Task: estimate the GW (G₀W₀@PBEsol) result for monoclinic Ge4S2SeTe (space group Pm) (under biaxial strain of +2% in the (001) plane).
Answer: computed VBM–CBM gap 1.05 eV

Q: What does DFT (PBEsol) give for tetragonal IrPtCoAl3 (space group P4mm) (+1.6% [100] uniaxial strain, lateral dimensions fixed)?
A: The computed VBM–CBM gap is 0.00 eV.

Q: What does LAK give for Pd3Ru2PtSi3 (space group Amm2) (+2% biaxial strain in the (001) plane, other dimensions held)?
A: The computed VBM–CBM gap is 0.00 eV.

Q: What does DFT (PBEsol) give for tetragonal CdHgSTe (space group P4/mmm) (lattice parameters set to GeHgSTe values)?
A: The computed VBM–CBM gap is 0.00 eV.

Task: estimate the r²SCAN+rVV10 result for monoclinic WMo2VTe8 (space group Pm) (under biaxial strain of +2.4% in the (001) plane).
Answer: computed VBM–CBM gap 0.00 eV

Task: estimate the DFT (PBE) result for cubic Si4Ge3C (space group P-43m) (under biaxial strain of +1.5% in the (001) plane).
Answer: computed VBM–CBM gap 0.00 eV

Q: What does DFT (PBE) give for TaNb5C6 (space group Pmm2) (on the lattice of TaNb5N6)?
A: The computed VBM–CBM gap is 0.00 eV.

Task: estimate the DFT (r2SCAN) result for In2GaAlSb4 (space group Cm).
Answer: computed VBM–CBM gap 0.36 eV

Q: What does r²SCAN+rVV10 give for trigonal PbMg2SSe2 (space group P-3m1)?
A: The computed VBM–CBM gap is 1.33 eV.

Q: What does r²SCAN0 give for tetragonal AgScO2 (space group I41/amd)?
A: The computed VBM–CBM gap is 2.59 eV.
Experimentally, AgScO2 (R-3m) has an optical gap of 3.8 eV (powder, diffuse reflectance).

Q: What does RPBE+D3 give for tetragonal MgCuPI (space group P4/mmm)?
A: The computed VBM–CBM gap is 0.00 eV.

Task: estimate the PBEsol+D3(BJ) result for orthorhombic Na3SbAs2Cl2 (space group Fmm2).
Answer: computed VBM–CBM gap 0.00 eV

Q: What does GW (G₀W₀@PBE) give for sphalerite ZnTe (under biaxial strain of -1% in the (111) plane)?
A: The computed VBM–CBM gap is 2.00 eV.
Experimentally, unstrained ZnTe (F-43m) has a band gap of 2.28 eV (298 K).

Q: What does DFT (PBEsol) give for 8H-ZnS (space group P63mc) (+0.5% biaxial strain in the (10-10) plane)?
A: The computed VBM–CBM gap is 2.05 eV.
Experimentally, unstrained ZnS (8H, P63mc) has a band gap of 3.83 eV.

Task: estimate the PW91 result for rhombohedral InGaO3 (space group R-3) (-0.8% strain applied along the [0001] axis).
Answer: computed VBM–CBM gap 1.84 eV
As measured, unstrained InGaO3 (β-Ga2O3 type, C2/m) has a band gap of 3.3 eV (approximate).

Q: What does hybrid DFT (HSE06) give for Na3V6N11 (space group P4bm) (at 4 GPa)?
A: The computed VBM–CBM gap is 1.60 eV.

Q: What does PBE+U give for orthorhombic LiNiVO4 (space group Cmcm) ([010], [100] shear strain component = +3.6%)?
A: The computed VBM–CBM gap is 2.86 eV.

Task: estimate the PBE+SOC result for trigonal GaAlNP (space group P3m1).
Answer: computed VBM–CBM gap 0.00 eV

Q: What does WC give for CsAuSe (space group Cmcm)?
A: The computed VBM–CBM gap is 1.61 eV.

Q: What does DFT (r2SCAN) give for TiO2-II (space group Pbcn)?
A: The computed VBM–CBM gap is 3.02 eV.
Measurements on TiO2 (Pbcn) find an optical gap of 3.18 eV (nanostructure, roughly, taken as an indirect gap, at an unstated temperature, by EELS and diffuse reflectance, on a nanocrystalline powder).

Q: What does DFT (PBE) give for a two-dimensional structure of GeSnI4 (+0.75% in-plane biaxial strain)?
A: The computed VBM–CBM gap is 1.83 eV.

Q: What does DFT (PBE) give for hexagonal Fe5Si3 (space group P63/mcm) (under biaxial strain of +1% in the (0001) plane)?
A: The computed VBM–CBM gap is 0.00 eV.
In the lab, unstrained Fe5Si3 (P63/mcm) shows a band gap of 0 eV (metallic, no gap).

Task: estimate the DFT (PBE) result for trigonal SnVS4 (space group P-3m1).
Answer: computed VBM–CBM gap 0.00 eV

Q: What does DFT (LDA) give for 1T-HfS2 (+2% strain applied along the [11-20] axis)?
A: The computed VBM–CBM gap is 0.59 eV.
In experiments on unstrained HfS2 (P-3m1), the band gap is 1.96 eV (indirect).

Q: What does DFT (r2SCAN) give for Co4SiGe3 (space group R3)?
A: The computed VBM–CBM gap is 0.00 eV.

Q: What does DFT (r2SCAN) give for orthorhombic HfTiN (space group Pmn21) (+3.6% strain applied along the [010] axis)?
A: The computed VBM–CBM gap is 0.00 eV.

Task: estimate the DFT (PBEsol) result for tetragonal HfGeO4 (space group P4/mmm) (lattice parameters set to HfSnO4 values).
Answer: computed VBM–CBM gap 0.00 eV

Q: What does hybrid DFT (HSE06) give for orthorhombic In4AlGaAs6 (space group C222)?
A: The computed VBM–CBM gap is 0.58 eV.

Task: estimate the HSE06@PBE result for rhombohedral Y3LuO6 (space group R3) (under biaxial strain of +3.6% in the (0001) plane).
Answer: computed VBM–CBM gap 5.49 eV

Q: What does DFT (PBEsol) give for a two-dimensional structure of BiSbSe2Te (+2.25% in-plane biaxial strain)?
A: The computed VBM–CBM gap is 0.68 eV.

Q: What does HSE06@PBE give for LiNbO3-type MgSiO3 (-1.6% strain applied along the [1-100] axis)?
A: The computed VBM–CBM gap is 7.54 eV.
As measured, unstrained MgSiO3 (enstatite, Pbca) has a band gap of 8.8 eV (300 K, normal-incidence specular reflectance).

Task: estimate the HSE06@PBE result for hexagonal WSSe (space group P-6m2).
Answer: computed VBM–CBM gap 1.32 eV
As measured, WSSe (P3m1) has an optical gap of 1.9 eV (film, 1 layer, 0 K, photoluminescence).